Al4PAs2Sb [P-4m2, No. 115] (same cell size and shape as Ga4PAs2Sb) was studied in DFT-LDA, where its calculated electronic band gap equals 0.93 eV.
V2O5 (vanadium(V) oxide) [P-1, No. 2] (+2% [100] uniaxial strain, lateral dimensions fixed) was studied in HSE06+D3(BJ), where its calculated electronic band gap equals 3.59 eV. As measured, unstrained V2O5 (Pmmn) has a band gap of 2.23 eV.
SrAlGaPo4 [I222, No. 23] was studied in TM, where its calculated electronic band gap equals 0.15 eV.
Within r2SCAN+D4, Sr3P2 (strontium phosphide) [P-3m1, No. 164] is found to have a calculated electronic band gap of 0.85 eV.
Within r²SCAN, wurtzite ZnTe [P63mc] (+3% uniaxial strain along [0001]) is found to have a calculated electronic band gap of 1.61 eV. In the lab, ZnTe (P63mc) shows a band gap of 2.3 eV (nanostructure, micro-photoluminescence of single nanowires at room temperature).
Within r2SCAN+SOC, SrPdAuSi2 [I-4m2, No. 119] (+2.4% [110] uniaxial strain, lateral dimensions fixed) is found to have a calculated electronic band gap of 0.00 eV.
Ba2OPo [P4/nmm] was studied in DD-RSH-CAM, where its calculated electronic band gap equals 2.91 eV.
Tl3VO4 (thallium(I) orthovanadate) [Imm2, No. 44] (+1.5% [100] uniaxial strain, lateral dimensions fixed) was studied in evGW@r2SCAN (remark: doubtful: the step to a band edge, which was taken from another method's bands, may not hold here), where its calculated electronic band gap equals 3.94 eV.
Hf3S2SeTe3 [R3, No. 146] was studied in mBEEF (remark: doubtful: the gap is so narrow that the bands may be crossed or inverted), where its calculated electronic band gap equals 0.07 eV.
La2GaSi3 [C2] was studied in HSE, where its calculated electronic band gap equals 0.00 eV.
Within HSE, Li2SrPbP2 [P-3m1, No. 164] is found to have a calculated electronic band gap of 0.59 eV.
Within HSEsol, Ni2AgCuIn2 [P3m1, No. 156] (ε_biax = -3% in the (11-20) plane, all other strains zero) is found to have a calculated electronic band gap of 0.00 eV.
Bi3SbSe2Te4 [R3m] (+1.5% uniaxial strain along [1-100]) was studied in HSE06+D3(BJ), where its calculated electronic band gap equals 0.60 eV.
B2PSb [R3m] (+3% biaxial strain in the (0001) plane) was studied in WC+SOC, where its calculated electronic band gap equals 0.41 eV.
Within MS0, Ta4Pd5Pt [Cmmm, No. 65] is found to have a calculated electronic band gap of 0.00 eV.
Sr2AuAl [R3m, No. 160] was studied in rev-vdW-DF2, where its calculated electronic band gap equals 0.00 eV.